Q: What does PBE+D3 give for LiAlBr4 in P-4m2?
A: The lowest ω_opt(Γ) (< 0 if imaginary) is 26.64 1/cm.

Task: estimate the PBEsol result for beta-Si3N4 in P63/m (-0.8% biaxial strain in the (0001) plane).
Answer: lowest ω_opt(Γ) (< 0 if imaginary) 168.4 1/cm and mean electronic dielectric constant ε∞ 4.292
As measured, unstrained Si3N4 (P63/m) has an electronic permittivity of 4.

Q: What does MACE-MPA-0 (machine-learned potential) give for lead germanide (PbGe₃) in P-6m2, no. 187?
A: The lowest ω_opt(Γ) (< 0 if imaginary) is 24.49 1/cm.

Task: estimate the PBE result for ordered AlP₀.₆As₀.₄ in R3m, no. 160 (+1% uniaxial strain along [0001]).
Answer: lowest ω_opt(Γ) (< 0 if imaginary) 60.64 1/cm

Task: estimate the r²SCAN result for CuPt-ordered In₀.₅Ga₀.₅Sb.
Answer: lowest ω_opt(Γ) (< 0 if imaginary) 38.32 1/cm

Task: estimate the PBEsol result for polar orthorhombic HfO₂ in Pca2₁, no. 29 (+2.4% uniaxial strain along [100], other dimensions held).
Answer: lowest ω_opt(Γ) (< 0 if imaginary) 114.5 1/cm

Task: estimate the PET-MAD-S 1.6 (machine-learned potential) result for ordered Hf₀.₅Zr₀.₅NF in P-4m2, no. 115.
Answer: lowest ω_opt(Γ) (< 0 if imaginary) 83.48 1/cm

Q: What does MACE-MPA-0 (machine-learned potential) give for SnGe₂N₄ in Pm, no. 6?
A: The lowest ω_opt(Γ) (< 0 if imaginary) is 71.57 1/cm.

Task: estimate the PBEsol result for CsTlAs2F12 in P-1.
Answer: lowest ω_opt(Γ) (< 0 if imaginary) 28.49 1/cm

Q: What does r2SCAN+D4 give for alpha-MgCl₂ in R-3m, no. 166?
A: The lowest ω_opt(Γ) (< 0 if imaginary) is 163.4 1/cm.

Task: estimate the SevenNet-l3i5 (machine-learned potential) result for Al4SeS3 in Pm (remark: doubtful: it relaxed to a cell whose proportions differ from the given one's by over 8%).
Answer: lowest ω_opt(Γ) (< 0 if imaginary) 68.64 1/cm

Task: estimate the LDA result for Janus SnSSe.
Answer: lowest ω_opt(Γ) (< 0 if imaginary) 149.7 1/cm

Q: What does PET-MAD-S 1.6 (machine-learned potential) give for ordered Cd₀.₅Hg₀.₅S in P4/mmm, no. 123?
A: The lowest ω_opt(Γ) (< 0 if imaginary) is 52.96 1/cm.

Task: estimate the Stillinger-Weber (force field) result for ordered HgS₀.₅Se₀.₅ in P-4m2, no. 115 (+1% biaxial strain in the (001) plane, other dimensions held).
Answer: lowest ω_opt(Γ) (< 0 if imaginary) 69.79 1/cm

Task: estimate the PET-OMat-S (machine-learned potential) result for ordered AlAs₀.₅Sb₀.₅ in P3m1, no. 156 (-1% biaxial strain in the (0001) plane).
Answer: lowest ω_opt(Γ) (< 0 if imaginary) 56.02 1/cm

Q: What does PBE+D3(BJ) give for ordered InSe₀.₇₅S₀.₂₅ in P3m1, no. 156?
A: The lowest ω_opt(Γ) (< 0 if imaginary) is 15.91 1/cm.